{"formula": "rhombohedral CdZn₃Se₃Te", "sg": "#160", "xc": "r²SCAN", "volume [Å³/atom]": 25.6}
{"formula": "TiSn2NbSe8", "sg": "P3m1", "xc": "BEEF-vdW", "volume [Å³/atom]": 26.8}
{"formula": "trigonal ZnHfN₂", "sg": "#156", "xc": "r2SCAN+D3(BJ)-ATM", "volume [Å³/atom]": 12.0}
{"formula": "trigonal CdLaAu₂Zn₂", "sg": "#164", "case": "+2.25% axial strain in the [11-20] direction", "xc": "HSE06", "volume [Å³/atom]": 21.1}
{"formula": "C18H15NO2", "sg": "P21", "xc": "r2SCAN+D4", "remark": "doubtful: the cell isn't fully relaxed", "volume [Å³/atom]": 9.3, "experimental value": "volume = 9.53 Å³/atom (193 K, diffraction)"}
{"formula": "Ir3B2", "sg": "Imma", "case": "-1% uniaxial strain along [001]", "xc": "r²SCAN", "volume [Å³/atom]": 11.7}
{"formula": "monoclinic Y₃Co₂Sn₃", "sg": "#12", "xc": "r²SCAN", "volume [Å³/atom]": 22.3}
{"formula": "Rh5Pd4", "sg": "I4/mmm", "xc": "PBEsol", "volume [Å³/atom]": 14.0}
{"formula": "orthorhombic Ga₃P₂As", "sg": "#71", "xc": "mBEEF", "volume [Å³/atom]": 17.3}
{"formula": "Tl4Se5Te", "sg": "I4/m", "xc": "PBEsol", "volume [Å³/atom]": 26.8}
{"formula": "tetragonal Sr₂Pt₃AuGa₄", "sg": "#115", "xc": "PBEsol", "volume [Å³/atom]": 20.0}
{"formula": "Sr2SbTaO6", "sg": "R-3", "case": "at 6 GPa", "xc": "r²SCAN", "volume [Å³/atom]": 13.8}
{"formula": "CoNi7B4", "sg": "Amm2", "case": "+2% uniaxial strain along [001]", "xc": "PBEsol", "volume [Å³/atom]": 8.5}
{"formula": "tetragonal Nb₄CO₂N", "sg": "#123", "xc": "PBEsol", "volume [Å³/atom]": 11.2}
{"formula": "hexagonal AlB₃N₂As₂", "sg": "#187", "xc": "vdW-DF3-opt1", "volume [Å³/atom]": 14.8}
{"formula": "monoclinic GeS₂", "sg": "#14", "xc": "rev-vdW-DF2", "volume [Å³/atom]": 24.0, "experimental value": "GeS2 (I-42d): volume = 22.88 Å³/atom (diffraction)"}
{"formula": "SrZrBiSbO8", "sg": "Cm", "xc": "r²SCAN", "volume [Å³/atom]": 13.9}
{"formula": "Bi3AsS3Te3", "sg": "Pm", "xc": "rev-vdW-DF2", "volume [Å³/atom]": 28.8}
{"formula": "tetragonal TiMoN", "sg": "#109", "case": "+2% axial strain in the [110] direction", "xc": "PBEsol", "volume [Å³/atom]": 11.9}
{"formula": "tetragonal PbVO₃", "sg": "#123", "xc": "PBEsol", "volume [Å³/atom]": 11.4, "experimental value": "PbVO3 (P4mm): volume = 13.45 Å³/atom (90 K, diffraction)"}
{"formula": "ZrGe", "sg": "Pnma", "case": "at 4 GPa", "xc": "OFR2", "volume [Å³/atom]": 18.0}
{"formula": "rhombohedral PbCoC₂O₆", "sg": "#166", "xc": "PBEsol", "volume [Å³/atom]": 11.4}
{"formula": "ScMnGe", "sg": "P4/nmm", "xc": "HISS", "volume [Å³/atom]": 18.4}
{"formula": "monoclinic BiSbTe₃", "sg": "#12", "xc": "LDA", "volume [Å³/atom]": 32.1}
{"formula": "hexagonal Sc₅Ge₃", "sg": "#193", "case": "+2.4% axial strain in the [1-100] direction", "xc": "r2SCAN+rVV10", "volume [Å³/atom]": 20.2}
{"formula": "trigonal Rh₂Ga₂Sn", "sg": "#164", "xc": "HISS", "volume [Å³/atom]": 16.6}
{"formula": "V3Se4Te2", "sg": "P3m1", "xc": "r2SCAN+D3(BJ)", "volume [Å³/atom]": 22.7}
{"formula": "cubic Hf₃Al", "sg": "#223", "xc": "PET-MAD-S 1.6 (machine-learned potential)", "volume [Å³/atom]": 20.6}
{"formula": "tetragonal MoIr₅Si₄", "sg": "#123", "xc": "HSE06", "volume [Å³/atom]": 13.3}
{"formula": "tetragonal PtCuAl₃", "sg": "#107", "xc": "PET-OMat-S (machine-learned potential)", "volume [Å³/atom]": 14.7}
{"formula": "trigonal Ba₃CaCo₂O₈", "sg": "#164", "xc": "MACE-MPA-0 (machine-learned potential)", "remark": "not the ground state", "volume [Å³/atom]": 16.8}
{"formula": "tetragonal Cd₂GeSiN₄", "sg": "#121", "case": "(001) biaxial strain, ε = +1.5%", "xc": "r²SCAN", "volume [Å³/atom]": 12.6}